At the DFT (PBE) level, Bi1 H6 Na1 [R-3, rhombohedral] (under biaxial strain of +0.75% in the (0001) plane) shows a crystal density of 3.517 g/cc, an average nearest-neighbor distance of 1.961 angstrom, a min. Bi–1NN distance of 1.913 angstrom and a maximum first-shell bond length around bismuth of 1.913 angstrom.
According to PBE+D3(BJ), W3MoS6Te2 [Pm] (+0.75% biaxial strain in the (001) plane) has an average electron effective mass of 0.63 m₀.
At the PBE+D3(BJ) level, cubic Si3N4 shows a calculated Eg of 3.34 eV. Experimentally, Si3N4 (Fd-3m) has a band gap of 4.8 eV (cubic spinel, powder, soft X-ray absorption and emission spectroscopy).
At the TPSS level, Ge1 Hf4 Si3 [P2/m, monoclinic] shows a density of states within about 0.2 eV of the Fermi energy of 0.450 states/eV per atom.
According to r2SCAN meta-GGA, Cd1 S2 Zn1 [P3m1, trigonal] (under biaxial strain of +2.4% in the (10-10) plane, other dimensions fixed) has a harmonic average of the effective mass of holes over crystal directions of 0.550 m₀, a ΔE vs. the undeformed cell of 11.31 meV atom⁻¹ and an average in-plane stress (tensile positive) of 3.423 GPa.
According to DFT (PBE), Al7 B1 N8 [P3m1, trigonal] has an average electron effective mass of 0.36 m₀.
According to vdW-DF2, Co4Pd [Immm] has a magnetic moment of 1.42 μB per atom.
At the DFT (PBE) level, half-Heusler LuNiBi shows a calculated Eg of 0.00 eV.